- TaVO5 (Cc, monoclinic): DFT-r2SCAN (remark: without LO-TO splitting) highest optical phonon frequency at Γ 1024 cm-1
- Cs2KCuO2 (P42/mnm): r2SCAN+rVV10 E_form -1.17 eV atom⁻¹
- KBiF4 (P4/mmm): DFT-r2SCAN atomic volume 16.4 A^3/atom
- Ag2(NO3)Cl (Pnma, orthorhombic): DFT-r2SCAN net spin moment 0.00 Bohr magnetons per atom
- ScTa3C4 (Pm-3m): DFT-PBEsol calculated E_gap 0.00 eV
- CsInGeTe4 (C2, monoclinic), element: In: PET-OMAD, harmonic (on a structure that the potential relaxed and DFT didn't) lowest zone-center optical phonon frequency (MLIP, imaginary shown as negative) -12 cm-1, maximum phonon frequency at Γ from a machine-learned interatomic potential (no NAC) 226 cm-1, lowest vibrational wavenumber among modes that double the unit cell (machine-learned force field, negative when imaginary) -18 cm-1, most negative phonon frequency (MLIP, 0 if no imaginary modes) -18 cm-1, phonon ω_max (MLIP) 230 cm-1
- Cd2SiO4 (Fddd): DFT-r2SCAN hole effective mass in the heaviest direction 4.18 m_0, energy separation between the highest and second-highest valence bands at the VBM k-point 0.12 eV, smallest splitting between the lowest and next conduction bands near the conduction band minimum 3.57 eV, minimum splitting between the top two valence bands near the VBM 0.00 eV
- Y2BiO2 (I4/mmm, tetragonal): DFT-r2SCAN net spin moment 0.00 Bohr magnetons per atom
- BaAu2 (P6/mmm, hexagonal): PBEsol, at 300 K with vibrations finite-temperature volume V at 300 K (DFT-PBEsol, vibrations included) 27.53 A^3/atom [measured: volume = 27.44 Å³/atom (diffraction)]
- Bi2Te (P-3m1): r2SCAN+rVV10 density ρ 9.05 g/cm³, energy above the lowest-energy combination of other phases 148 meV atom⁻¹, cohesive energy Ec 2.54 eV atom⁻¹, Fermi-level density of states 0.61 per eV per atom
- UScB4 (P6/mmm, hexagonal): DFT-r2SCAN atomic volume 10.6 A^3/atom
- ZnNiF6 (R-3, rhombohedral): Boltzmann equation in r2SCAN+U r²SCAN-calculated mean κph at 300 K 6.47 W/m·K